Simulation summary

We ran r2SCAN on a silver-for-titanium substitution in TiNbCo4Al2 (P-4m2) (1 of 4 replaced) and found that its lattice constant a is 3.543 Å, its lattice constant c is 8.051 Å, its mean distance from the doped site to its 12 nearest neighbours is 2.653 Å and its change in volume per atom is 0.314 %.
We ran BEEF-vdW on NbIr3 (Pm-3m) and found that its volume is 15.2 Å³ per atom. As measured, it has a volume of 14.75 Å³/atom (diffraction).